Computed values

Crystal & Symmetry & Case & Functional & Result & measured \\
\hline
Mg5 S2 Se2 Te1 & Imm2, orthorhombic & - & DFT (PBEsol) & formation energy -1.2 eV/atom & - \\
TiO2-II & - & - & MACE-MPA-0 (machine-learned potential) & volume 11 Å³/atom & TiO2 (P42/mnm): volume 10.39 Å³/atom (diffraction) \\
Cd2 Hg3 S3 Se2 & R3m, rhombohedral & - & MACE-MPA-0 (machine-learned potential) & elastic constant C44 11.69 GPa & - \\
Pt1 S4 Sn1 & P2/m, monoclinic & - & PET-OMat-S+D3(BJ) (machine-learned potential) & bulk modulus 48 GPa & - \\
As1 Ga4 P3 & Pm, monoclinic & - & PET-MAD-S 1.6+D3(BJ) (machine-learned potential) & shear modulus (Hill average) 48.03 GPa; Young's modulus (Hill average) 119.5 GPa; Poisson's ratio (Hill average) 0.244; Vickers hardness (empirical estimate) 7.252 GPa; longitudinal speed of sound in a polycrystal 5.608 km/s; transverse speed of sound in a polycrystal 3.262 km/s & - \\
CsAgO & Cmcm & - & HSE06 hybrid DFT & computed band gap 2.5 eV & - \\
L10 CoPt & - & under 3 GPa pressure & DFT (PBEsol) & volume 13 Å³/atom & CoPt (P4/mmm) at ambient pressure: volume 13.34 Å³/atom (diffraction) \\
Ca1 F4 Mg1 & Cmc2_1, orthorhombic & - & DFT (PBE) & volume 13 Å³/atom & - \\
P4 Tm1 V1 & Pbam, orthorhombic & - & DFT (PBE) & lattice constant a 8.985 Å; lattice constant b 13.98 Å; lattice constant c 3.404 Å & - \\
C40 CrSi2 & P6222 & - & DFT (PBEsol) & bulk modulus 211 GPa & bulk modulus 172 GPa (single crystal) \\
BaSrTi2O6 & Fm-3m & - & r2SCAN meta-GGA & formation energy -3.5 eV/atom & - \\
Ge1 Ta1 & P6_3/mmc, hexagonal & - & DFT-LDA & volume 21 Å³/atom & - \\
Ge1 Mg1 O6 Sn2 & R3, rhombohedral & - & MACE-MPA-0 (machine-learned potential) & volume 13 Å³/atom & - \\
Ga4 S1 Se2 Te1 & P3m1, trigonal & ordered, space group P3m1, 12% unlike pairs & MACE-MPA-0+D3(BJ) (machine-learned potential) & shear modulus (Hill average) 17.66 GPa; Young's modulus (Hill average) 44.58 GPa; elastic constant C11 73.07 GPa; elastic constant C12 22.06 GPa; elastic constant C13 14.22 GPa; elastic constant C33 44.67 GPa & - \\
Al1 In1 O3 & R3, rhombohedral & biaxially strained by -1% in the (0001) plane & DFT (PBEsol) & volume 11 Å³/atom & - \\
orthorhombic NiGe & Pnma & +2.25% shear strain between [100] and [010] & DFT (PBE) & density of states within about 0.2 eV of the Fermi level 0.278 states/eV per atom & - \\